* ordered NbSeS0.5Te0.5, nanosheet: DFT (PBE) calculated electronic band gap 0.0 eV
* Ta4W4SiCN4 in C222: r2SCAN meta-GGA calculated electronic band gap 0.0 eV
* AlBNAs in P3m1, on the lattice of AlBNP: DFT-LDA calculated electronic band gap 0.0 eV
* Mn2Fe2Co in Cm, biaxial ε∥ = +3.6%, (001) plane: optB88-vdW (remark: doubtful) calculated electronic band gap 0.0 eV
* Al3PAs2 in Imm2, on the lattice of Ga3PAs2: rSCAN calculated electronic band gap 1.8 eV
* In2GaAs3 in P3m1, keeping the In2GaSb3 lattice: HSE06 hybrid DFT calculated electronic band gap 0.0 eV
* Al2AsP in R3m: PBEsol0 calculated electronic band gap 2.7 eV
* ordered Mg0.5Zn0.5O in P3m1: rSCAN calculated electronic band gap 2.3 eV; vs experiment: Mg0.5Zn0.5O (alloy): band gap 4.5 eV (film)
* LaAu2Si2 in I4/mmm: BLYP calculated electronic band gap 0.0 eV
* ordered AlP0.75As0.25 in Amm2: GW (G₀W₀@PBE) calculated electronic band gap 2.1 eV
* ordered Rb0.5K0.5CuO2 in Amm2: DFT (PBEsol) calculated electronic band gap 0.8 eV
* CsCl-type CsAu in Pm-3m: HSE06@PBE calculated electronic band gap 1.1 eV; vs experiment: optical gap 2.6 eV (optical absorption)
* monoclinic HfO2, biaxial ε∥ = -1%, (100) plane: DFT (PBE) calculated electronic band gap 4.0 eV; vs experiment: unstrained HfO2 (monoclinic, P21/c): band gap 5.7 eV
* matlockite-type BaFCl, under uniaxial strain of +0.5% in the [110] direction: DFT (PBE) calculated electronic band gap 5.5 eV
* 2H-SiC, under uniaxial strain of -0.5% in the [0001] direction: HSE06@PBE calculated electronic band gap 3.3 eV; vs experiment: unstrained SiC (2H, P63mc): band gap 3.2 eV
* ordered Sn0.2Si0.1Ge0.7C in C2, +1.5% shear deformation between [100] and [001]: HSE06 hybrid DFT calculated electronic band gap 2.1 eV
* zinc-blende BP: HSE06 hybrid DFT calculated electronic band gap 2.1 eV; vs experiment: band gap 2.0 eV (298 K)
* WSe3 in P4/ncc, biaxial ε∥ = -1%, (001) plane: GFN1-xTB (tight binding) calculated electronic band gap 0.4 eV
* GeTe in F-43m: HSE06 hybrid DFT (remark: doubtful: the step to a band edge, which was taken from another method's bands, may not hold here) calculated electronic band gap 0.0 eV; vs experiment: GeTe (amorphous): optical gap 0.7 eV (298 K, Tauc extrapolation, optical absorption)
* ordered Hf0.5Zr0.5O2 in Pc, biaxial ε∥ = -1.5%, (001) plane: GW (G₀W₀@PBEsol) calculated electronic band gap 5.7 eV
* CuZnGe2O6 in R3, keeping the CuZnSn2O6 lattice: PBE+U calculated electronic band gap 0.0 eV
* ordered Sc0.5In0.25Al0.25N in P4/mmm: DFT (PBEsol) calculated electronic band gap 0.8 eV
* Nb6Zn7 in R-3m: DFT (PBEsol) calculated electronic band gap 0.0 eV
* MgSnZn2O4 in P-42m, at p = 8 GPa: PBE0@PBE calculated electronic band gap 2.0 eV